First-principles data

TiSi2O6 in #21; PBEsol (remark: doubtful); conduction-band effective mass 3.21 m_e
Al5NP4 in #160; LAK; calculated band gap Eg 1.3 eV
PtCo in #221; PBEsol; formation enthalpy 0.1 eV/atom; vs measured: PtCo (P4/mmm): formation enthalpy -25 kJ/mol, or -0.13 eV/atom (thermochemical compilation)
Rb2BaZnF6 in P4/mmm; LDA; lowest Γ-point phonon frequency excluding acoustic modes (imaginary reported as negative) -172.1 cm^-1
TiZrPb2O6 in #107, biaxially strained by +1.5% in the (001) plane; PBEsol (remark: without LO-TO splitting); highest optical phonon frequency at Γ 791 cm^-1
MgPbS2 in #156; mBJ; conduction-band effective mass 0.64 m_e
ZnS in #156, biaxially strained by -3.6% in the (0001) plane; MACE-MPA-0 (machine-learned potential); E(ε) − E(0) 26.44 meV atom⁻¹; average of the two in-plane principal stresses (tension taken as positive) -6.157 GPa
rock-salt LaTe in Fm-3m; LDA; density of states N(E) averaged over approximately EF ± 0.2 eV 0.564 states/eV per atom; average vF 8.340 10⁵ m/s; VRH shear modulus G 23.86 GPa; E_VRH 64.01 GPa; elastic stiffness coefficient c11 174.5 GPa; elastic stiffness coefficient c12 13.73 GPa